alpha-aluminum fluoride (space group R3̄c) by r2SCAN+rVV10 -> G-modulus 73 GPa, Young's modulus 149 GPa
CdZn2O3 (space group Cmc21) by G0W0 with spin-orbit coupling -> calculated VBM–CBM gap 2.0 eV
Ag2S (space group P212121) by r2SCAN+rVV10 -> atomic volume 18 Å3/atom [measured: Ag2S (P21/c): volume 18.93 Å³/atom (diffraction)]
wadeite-type K₂TiSi₃O₉ by r2SCAN+rVV10 -> smallest energy separation to the next band among states near the valence band maximum 0.00 eV, smallest principal effective mass of holes 2.79 m0, m_h* along the heaviest direction 6.42 m0, depth of the highest opposite-spin valence state below the valence band maximum 0.00 eV, energy separation between the highest and second-highest valence bands at the VBM k-point 0.11 eV